Calculated properties

Compound  Symmetry  Case  Method  Remark  Result  lab value
Rb2FCl  Pma2, No. 28  -  PBE  doubtful  hole effective mass mh* harmonically averaged over directions 8.143 m0  -
NbN  P63mc  -  PBE  -  atomic volume 13 Å³ per atom  NbN (Fm-3m): volume = 10.52 Å³/atom (diffraction)
MgCd2PAs  P3m1, No. 156  +3.6% uniaxial strain along [11-20]  PBE+D3(BJ)  without LO-TO splitting  highest-frequency Γ mode without LO–TO splitting 245 1/cm  -
TiWO5  Amm2, No. 38  -  PBEsol+U  -  density of electronic states g(E) within roughly 0.2 eV on either side of the Fermi level 0.085 states/eV per atom  -
B1 aluminium nitride  -  -  PBE  -  D_calc 4.039 g/cm³; mean distance to the closest neighbouring atom 2.035 Å; unit-cell parameter a 4.070 Å; shortest interatomic distance involving Al 2.035 Å  a = 4.043 Å (rock salt (B1)); AlN (hexagonal, P63mc): density = 3.2 g/cm³
paraelectric LN  -  at 8 GPa  PBEsol  -  unit-cell parameter a 5.105 Å; lattice constant c 13.42 Å; D_calc 4.863 g/cm³; mean distance to the closest neighbouring atom 1.913 Å; smallest first-neighbour distance of lithium 1.901 Å; first-shell Li bond distance (max.) 1.901 Å  LiNbO3 (R-3c) at ambient pressure: a = 5.138, c = 13.499 Å (diffraction); LiNbO3 (point group 3m, R3c) at ambient pressure: density = 4.7 g/cm³ (single crystal)
MnNbO4  Cmmm, No. 65  -  PET-OMat-S (machine-learned potential)  not the ground state  atomic volume 12 Å³ per atom  -
BC8 germanium  -  at 8 GPa  PBEsol  -  atomic volume 19 Å³ per atom  Ge (Fd-3m) at ambient pressure: volume = 22.63 Å³/atom (298 K, diffraction)
K2LiOs2O6  R-3  -0.8% uniaxial strain along [0001]  PBE  -  largest atomic spin magnetic moment 0.372 Bohr magnetons; E_strain 0.422 meV per atom; uniaxial stress (+ tensile, − compressive) -0.880 GPa  -
YSc2AlN4  P2, No. 3  -  PET-OMAD-S+D3(BJ) (machine-learned potential)  -  polycrystalline shear modulus in the Voigt-Reuss-Hill approximation 128.2 GPa; isotropic Young's modulus in the Voigt–Reuss–Hill (VRH) scheme 312.3 GPa; highest phonon frequency at q = 0 for the cell used in the calculation 684.9 1/cm; energy per atom referenced to the I4/mmm atomic arrangement -8.836 meV per atom  -
AlI3  -  sheet  r²SCAN  -  valence band maximum below the vacuum level 6.5 eV  -
bismuth manganese trioxide  R3m, No. 160  -  PBE  -  unit-cell parameter a 5.610 Å; lattice constant c 7.143 Å; D_calc 7.983 g/cm³; mean distance to the closest neighbouring atom 2.024 Å; smallest first-neighbour distance of oxygen 1.968 Å; first-shell O bond distance (max.) 2.247 Å  BiMnO3 (perovskite): density = 8.43 g/cm³ (from unit-cell volume)